Task: estimate the DFT-r2SCAN result for Ca5Ge2As6 (#55).
Answer: 4s orbital population per Ge atom (occupied states) 1.3, centre of gravity of the occupied Ge 4s states with respect to the top of the valence band -9.58 eV, 4p orbital population per Ge atom (occupied states) 2.5, 4s orbital population per As atom (occupied states) 1.7, centre of gravity of the occupied As 4s states with respect to the top of the valence band -10.39 eV and 4p orbital population per As atom (occupied states) 4.3

Task: estimate the DFT-r2SCAN result for Y2Cu3 (#63).
Answer: imaginary dielectric function ε2 (interband only) at 0.5 eV 104, imaginary dielectric function ε2 (interband only) at 0.75 eV 70, imaginary dielectric function ε2 (interband only) at 1 eV 51, imaginary dielectric function ε2 (interband only) at 1.25 eV 32, imaginary dielectric function ε2 (interband only) at 1.5 eV 18 and imaginary dielectric function ε2 (interband only) at 2 eV 8.6

Q: What does DFT-r2SCAN give for Pd7Te (Fm-3m)?
A: The mean net atomic charge of Pd from Bader analysis is -0.07 e and the mean net atomic charge of Te from Bader analysis is 0.46 e.

Q: What does DFT-r2SCAN give for La7Pd5In6Ge3 (#174)?
A: The 4p-projected local density of states at the Fermi level per eV per germanium atom is 0.21.

Task: estimate the DFT-HSE06 result for Sr3ScAl2O8 (#15).
Answer: theoretical minimum direct energy gap 2.36 eV

Q: What does DFT-r2SCAN give for Na3NO4 (trisodium orthonitrate) (#61)?
A: The average volume of sodium atoms by Bader partitioning is 8.5 Å3, the average volume of nitrogen atoms by Bader partitioning is 4.1 Å3 and the average volume of oxygen atoms by Bader partitioning is 15.6 Å3.

Q: What does DFT-r2SCAN give for Ti6TaIr5 (#71)?
A: The reflectance trough wavelength is 410 nm and the R at the reflectance dip is 50 %.

Q: What does DFT-r2SCAN give for NH4BePO4 (beryllium ammonium phosphate) (#33)?
A: The elastic constant C44 is 56.0 GPa, the elastic constant C55 is 28.8 GPa and the elastic constant C66 is 56.8 GPa.

Q: What does DFT-r2SCAN give for YZr3 (#59)?
A: The average volume of yttrium atoms by Bader partitioning is 18.4 Å3 and the average volume of zirconium atoms by Bader partitioning is 27.7 Å3.

Task: estimate the r2SCAN+rVV10 result for the 57Fe Mössbauer spectrum of C13H15Fe2O6PS2 (P-1).
Answer: mean isomer shift δ (vs. α-Fe) -0.17 mm/s

Task: estimate the DFT-r2SCAN result for Y3SnN2 (P63/mmc).
Answer: ρλ along the worst axis 95.2 ×10⁻¹⁶ Ω m²

Q: What does DFT-r2SCAN give for SrIr6Ge3Si (#187)?
A: The mean net atomic charge of Sr from Bader analysis is 1.37 e, the mean net atomic charge of Ir from Bader analysis is -0.68 e, the mean net atomic charge of Ge from Bader analysis is 0.40 e and the mean net atomic charge of Si from Bader analysis is 1.53 e.

Q: What does r2SCAN+rVV10 give for C12H13CdI2N5 (#2)?
A: The theoretical electronic band gap is 2.64 eV.

Experimentally, Tl2TeO3 (Pban) has a volume of 20.17 Å³/atom (298 K, diffraction).
Task: estimate the r2SCAN+rVV10 result for Tl2TeO3 (thallium(I) tellurite) (#14).
Answer: volume per atom 19.7 A^3/atom

Task: estimate the r2SCAN+U result for Cs2ZnV3F12 (#166).
Answer: magnitude of CQ(Zn) 3.12 MHz, highest-frequency Zn NQR line 0.937 MHz, Vzz(V) -4.79 ×10²¹ V/m², EFG asymmetry (V) 0.10, magnitude of CQ(V) 6.02 MHz and highest-frequency V NQR line 1.29 MHz

Task: estimate the DFT-r2SCAN result for BaPdAuSn2 (#129).
Answer: density of states at the Fermi level 0.49 per eV per atom